Calculations on ZrHfPbBaO6 (Pmmm) (ε_[010] = -2%, uniaxial) with DFT-PBEsol (remark: doubtful) yield an electron effective mass of 0.59 m_0.
Calculations on GeScInSe4 (I-4m2) with DFT-PBE yield a cell volume per atom of 24.7 Å³ per atom.
With DFT (LDA), we obtain for AlBP2 (R3m) an isotropic shear modulus μ (Hill approximation) of 76.26 GPa, a VRH-averaged elastic modulus E of 186.0 GPa, a C11 of 205.2 GPa, a C12 of 47.85 GPa and a C13 of 53.10 GPa.
Calculations on MnFeNi6 (Cmmm) (-1.5% biaxial strain in the (001) plane) with DFT-PBEsol yield a cell volume per atom of 10.6 Å³ per atom.
Calculations on WNbO4 (Cmmm) with PET-OMAD-S (machine-learned potential) yield a bulk modulus B0 of 264 GPa.
Calculations on NiPtCoFe (Pmmm) (ε_biax = +2% in the (001) plane, all other strains zero) with PET-OMat-S (machine-learned potential) yield a strain energy of 12.52 meV/atom and a half-trace of the in-plane stress tensor (compression negative) of 7.688 GPa.
As measured, unstrained SrSe (NaCl structure, Fm-3m) has a smallest direct gap of 4.47 eV (2 K, at X). Calculations on SrSe (Fm-3m) (lattice parameters set to CaSe values) with DFT-PBE yield a calculated lowest direct band-gap energy E_dir of 2.679 eV.
Calculations on CoSb6S2 (P-62m) with PET-OMat-S (machine-learned potential) yield an E_form of 0.23 eV per atom.
Experiment gives RuSi (P213) a band gap of 0.31 eV (activated resistivity). Calculations on RuSi (F-43m) with DFT (LDA) yield a calculated energy gap of 0.30 eV.
Calculations on AlInIr4B4 (C2/m) with DFT-r2SCAN yield a N(E) within ~0.2 eV of EF of 0.150 states/eV per atom.
Measurements on W0.5Mo0.5Se2 (monolayer, P63/mmc) find an optical gap of 1.57 eV (monolayer, 300 K, photoluminescence). With GW (G0W0 from PBEsol), we obtain for ordered W0.5Mo0.5Se2 (P-6m2) (ε_biax = +1.5% in the (0001) plane, all other strains zero) a calculated energy gap of 1.16 eV.
Calculations on MoCrN2 (P-3m1) (P = 4 GPa) with DFT-PBE (remark: doubtful) yield a N(E) within ~0.2 eV of EF of 0.669 states/eV per atom and an avg. Fermi velocity vF of 4.434 10⁵ m/s.